First-principles data

Within r2SCAN+D3(BJ)-ATM+SOC, Y<sub>2</sub>Ag<sub>2</sub>Ga<sub>3</sub> [C2/m] is found to have a volume of 19.9 Å³/atom.

Within MS-B86bl, NbCoC<sub>2</sub> [P4/mmm] is found to have a volume of 10.0 Å³/atom.

Sc<sub>2</sub>SiGeO<sub>7</sub> [P2<sub>1</sub>] was studied in rigid-ion Morse (force field), where its volume equals 12.0 Å³/atom.

Within Stillinger-Weber (force field), HgZn<sub>2</sub>Te<sub>3</sub> [I-4m2] is found to have a volume of 30.1 Å³/atom.

Within HSE06, Mg<sub>2</sub>Si<sub>2</sub>PAs<sub>3</sub> [P1] is found to have a volume of 22.6 Å³/atom.

Within PBEsol, YPd<sub>2</sub>Si [Pnma] is found to have a volume of 17.1 Å³/atom.

Within SevenNet-l3i5 (machine-learned potential), Ag3Cu [P4/mmm] is found to have a volume of 16.6 Å³/atom.

Within SCAN, Hf<sub>6</sub>InGaN [F-43m] is found to have a volume of 18.4 Å³/atom.

LuY<sub>2</sub>Fe<sub>9</sub> [R-3m] was studied in r2SCAN, where its volume equals 15.5 Å³/atom.

Within HSE06, BaAgSbSe<sub>3</sub> [P2<sub>1</sub>/m] is found to have a volume of 28.4 Å³/atom.

BaGeAs [P-6m2] was studied in PBEsol, where its volume equals 28.2 Å³/atom.

Within OFR2, Rb<sub>2</sub>AsOF<sub>5</sub> [I4mm] is found to have a volume of 16.9 Å³/atom.

Within r2SCAN, alpha-Sr<sub>2</sub>VO<sub>4</sub> [I4/mmm] is found to have a volume of 13.1 Å³/atom. Measurements on it find a volume of 13.22 Å³/atom (diffraction).

NbWMo<sub>2</sub> [F-43m] was studied in r2SCAN, where its volume equals 16.2 Å³/atom.

Sc<sub>3</sub>SnS<sub>2</sub> [C2/m] was studied in r2SCAN, where its volume equals 19.8 Å³/atom.

LaY<sub>3</sub>Hf<sub>3</sub> [Amm2] was studied in MS0, where its volume equals 27.7 Å³/atom.

Within PET-MAD-S 1.6+D3(BJ) (machine-learned potential), ZrSn<sub>2</sub>S<sub>4</sub>Se<sub>2</sub> [C2/m] is found to have a volume of 24.1 Å³/atom.

Within PBEsol, CsKO<sub>8</sub>BrCl [R3m] is found to have a volume of 17.9 Å³/atom.

Within r2SCAN, Sr<sub>2</sub>Ni<sub>2</sub>Sb<sub>2</sub>N [P-1] is found to have a volume of 21.8 Å³/atom.

Within BEEF-vdW, Ga2Mg3Bi3 [Fmmm] is found to have a volume of 26.2 Å³/atom.

MgMnTe<sub>2</sub> [P-4m2] was studied in PBEsol (remark: not the ground state), where its volume equals 31.8 Å³/atom.

Within HSE06, Zr<sub>2</sub>TiV<sub>6</sub>Mn<sub>3</sub> [Immm] is found to have a volume of 14.0 Å³/atom.

MoPd2 [R-3m] was studied in r2SCAN, where its volume equals 15.1 Å³/atom.

AgAuB2O4 [C2, #5] was studied in HSE06+D3, where its volume equals 12.9 Å³/atom.

Zr<sub>5</sub>C<sub>4</sub>N [Immm] was studied in PBEsol, where its volume equals 12.5 Å³/atom.

Within r2SCAN, NbW<sub>3</sub>Mo<sub>8</sub> [Cmmm] is found to have a volume of 15.9 Å³/atom.

Within MACE-MPA-0 (machine-learned potential), MgAlInSnO<sub>6</sub> [R3] is found to have a volume of 11.3 Å³/atom.

Ru<sub>2</sub>PdNiSi<sub>4</sub> [Pm] was studied in HSE12, where its volume equals 13.2 Å³/atom.

SnN2 [Pa-3] was studied in PET-MAD-S 1.6 (machine-learned potential), where its volume equals 10.9 Å³/atom.

Pb<sub>4</sub>SnS<sub>4</sub>Te [I4mm] was studied in HSE06, where its volume equals 28.8 Å³/atom.

Within r2SCAN, WGe<sub>2</sub> [Pnma] is found to have a volume of 15.7 Å³/atom.

Sc<sub>6</sub>Zn<sub>2</sub>CS [C2/m] was studied in PET-MAD-S 1.6 (machine-learned potential), where its volume equals 19.2 Å³/atom.